Calculations on IrCoCu2Al6 (space group P3m1) with MACE-MPA-0 (machine-learned potential) yield a shear modulus (Hill average) of 76.76 GPa, a Young's modulus (Hill average) of 193.5 GPa, an elastic constant C11 of 227.7 GPa, an elastic constant C12 of 88.68 GPa, an elastic constant C13 of 72.72 GPa and an elastic constant C33 of 293.5 GPa. With CHGNet 0.3.0 (machine-learned potential), we obtain for C49 HfGe2 (ε_[001] = -1%, uniaxial) a volume of 18.1 Å³/atom. In experiments on unstrained HfGe2 (Cmcm), the volume is 18.03 Å³/atom (diffraction).